Calculated properties

With hybrid DFT (HSE06), we obtain for Y4S3O4 (Amm2) a computed band gap E_g of 3.08 eV.
With QSGW, we obtain for cassiterite (SnO2) a computed band gap E_g of 4.11 eV. As measured, it has a band gap of 3.6 eV (300 K, optical).
Calculations on WPt (Pmma, no. 51) with HISS+SOC yield a computed band gap E_g of 0.00 eV.
With AM05, we obtain for TiPtNi2 (Cmcm, no. 63) a computed band gap E_g of 0.00 eV.